When BeCu$_{2}$SnSeS$_{3}$ (#1) (at 20 GPa) is calculated with HSE06 (remark: without LO-TO splitting), the highest optical phonon frequency at Γ is 698 cm-1.

We ran PBEsol on Ba$_{3}$TiS$_{4}$O (#160) and found that its Voigt–Reuss–Hill shear modulus is 6.61 GPa, its Hill Young's modulus E$_{H}$ is 18.80 GPa, its C11 is 65.38 GPa, its C12 is 52.20 GPa and its C13 is 26.31 GPa.

We ran PET-OMat-S (machine-learned potential) on V$_{4}$Nb$_{3}$ (#139) and found that its wavenumber of the lowest-lying optical phonon at the Brillouin zone centre (negative if imaginary) is -37.48 cm-1.

When ZrTiSi (#129) is calculated with LDA (remark: doubtful: it includes the strain energy of another functional's geometry), the ΔE relative to P-62m is 14.84 meV per atom.

When YTi$_{2}$N$_{3}$ (#139) is calculated with rev-vdW-DF2, the computed energy gap is 0.00 eV.

When unstrained Co2MnGa (L2_1 full Heusler, Fm-3m) is measured, the band gap is 0 eV (metallic, no gap). When full-Heusler Co$_{2}$MnGa (under uniaxial strain of +1.5% in the [111] direction) is calculated with HSE06, the computed energy gap is 0.00 eV.

When CaCu$_{4}$Sn (#216) is calculated with PBEsol, the heat of formation is -0.23 eV atom⁻¹.

We ran PBEsol0+SOC on LiCa$_{2}$AgI$_{6}$ (#146) and found that its computed E$_{g}$ (direct) is 4.611 eV.